Computed values

TiNF (Imma, orthorhombic) was studied in HSE, where its net magnetic moment μ equals 0.00 μB per atom.
Within r²SCAN, AuK2H2 (I4/mmm, tetragonal) is found to have a Drude plasma frequency calculated with r2SCAN of 2.76 eV, an electrical resistivity of a square nanowire 8 nm wide at 300 K (r2SCAN) of 73.0 μΩ cm, a r2SCAN electron-phonon resistivity at 77 K in the Ziman approximation of 10.64 μΩ cm, a phonon-limited temperature coefficient of resistivity α (r2SCAN, 300 K) of 0.38 % per K, an electron transport lifetime τtr at 300 K (Drude model, r2SCAN) of 11.6 fs and a ρ_max/ρ_min over crystal directions of 3.32.
Within r²SCAN, RbInO4H4 (C2, monoclinic) is found to have a mean atomic volume of 11.1 Å^3/atom.
Within G0W0 with spin-orbit coupling, Li3PH2 (Pmc21, orthorhombic) is found to have a theoretical band gap Eg of 3.56 eV.
Within linear response in PBEsol, Ti3AlH (Pm-3m) is found to have an electron-phonon coupling constant λ of 0.57.
skutterudite Ru4LaAs12 was studied in r²SCAN, where its ρ equals 7.67 g/cc, its decomposition energy ΔEd (compound minus competing phases) equals -20 meV per atom, its atomization energy per atom equals 4.30 eV atom⁻¹ and its density of states at the Fermi level equals 0.40 per eV per atom.
Within r²SCAN+D4, SbSCl (P4/nmm, tetragonal) is found to have a mean atomic volume of 26.9 Å^3/atom.
Within r²SCAN, Y4CS3 (I4/mmm, tetragonal) is found to have a net magnetic moment μ of 0.00 μB per atom.
AlBe3MgLi (R3m, rhombohedral) was studied in r²SCAN, where its E_form equals 0.06 eV atom⁻¹.
KHf3P4 (R-3m) was studied in GGA-PBEsol, where its resistivity of a square wire of width 8 nm at 300 K equals 73.2 μΩ cm.
ThIrSi3 (I4mm) was studied in r²SCAN, where its theoretical band gap Eg equals 0.00 eV. In the lab, it shows a band gap of 0 eV (tI10, a metal, no gap).
CdBaS2 (Cmcm, orthorhombic) was studied in r²SCAN, where its net magnetic moment μ equals 0.00 μB per atom.
Rb2GeI2Br2 (Fmm2) was studied in HSE, where its theoretical band gap Eg equals 1.73 eV.
Within r²SCAN, of the electrons alone, gamma-CuBr (F-43m) is found to have a birefringence of 0.000 and an index of refraction (n) of 2.264. As measured, it has a refractive index of 2.116 (at 589 nm).
RhSi (P-62m, hexagonal) was studied in r²SCAN, where its E_form equals -0.65 eV atom⁻¹. Experiment gives RhSi (P213) a formation enthalpy of -122.17 kJ/mol.
RhLiSe2 (P-3m1, trigonal) was studied in HSE, where its theoretical direct band gap equals 1.55 eV.
BeOsTh (Imma, orthorhombic) was studied in r²SCAN+rVV10, where its net magnetic moment μ equals 0.00 μB per atom.
AlYSiTe (P3m1, trigonal) was studied in r²SCAN, where its E_form equals -0.78 eV atom⁻¹.
Within r²SCAN+rVV10, 2H-MoS2 (P63/mmc, hexagonal) is found to have a minimum optical vibrational frequency of 31 cm⁻¹ and a highest zone-centre phonon wavenumber with the longitudinal-optical (LO) correction of 474 cm⁻¹.
Within r²SCAN+rVV10, CdGe2S4 (I-4, tetragonal) (remark: without LO-TO splitting) is found to have a highest-frequency Γ mode without LO–TO splitting of 394 cm⁻¹.
YSiH (Cmcm, orthorhombic) was studied in phonons alone in r²SCAN, at 300 K, where its r2SCAN electron mean free path at 300 K equals 18.2 nm.
Within r²SCAN, SnAl2BeAs4 (I-4, tetragonal) is found to have an E_form of -0.43 eV atom⁻¹.
Within r²SCAN, Nb2K2Si3O12 (P213, cubic) is found to have a net magnetic moment μ of 0.00 μB per atom.
LaPbCaF7 (Imm2, orthorhombic) was studied in r²SCAN, where its ρ equals 6.08 g/cc and its atomization energy per atom equals 5.30 eV atom⁻¹.